DFT results

NiSe2 [P-3m1, trigonal] (-2.4% (0001) biaxial strain) was studied in rVV10, where its wavenumber of the lowest-lying optical phonon at the Brillouin zone centre (negative if imaginary) equals 120.9 cm⁻¹.

ordered ZnS0.2Se0.8 [I-4, tetragonal] was studied in PBEsol+D3(BJ), where its theoretical minimum direct band gap equals 1.323 eV. In the lab, ZnS0.2Se0.8 (P63mc) shows a band gap of 2.84 eV (nanostructure, UV-vis absorption edge).

Hf2SSe2Te [P3m1, trigonal] was studied in DFT (LDA), where its DOS within ~0.2 eV of E_F equals 0.211 states/eV per atom.

Within MACE-MPA-0 (machine-learned potential), ordered Ti0.5Zr0.5Zn [Fm-3m, cubic] is found to have a volume of 17.1 Å³ per atom.